Computed values

Pd₄Sb₄Te₃Se [R3] | PET-MAD-S 1.6 (machine-learned potential) | compression modulus 74 GPa
ZnSb2O4 [P42/mbc], Pb substituting for Sb, 1 in 8 | MS2 | highest spin magnetic moment among all atomic sites 0.226 μ_B
spinel ZnAl₂Se₄ | PBEsol | calculated energy gap 1.49 eV; vs experimental value: ZnAl2Se4 (I-4): band gap 3.52 eV (13 K, optical energy gap)
InGa3O6 [Cm], neutral O vacancy (site 2 of 6), 30-atom cell, from the pure elements | LDA (remark: doubtful: it includes the strain energy of another functional's geometry) | formation energy 4.43 eV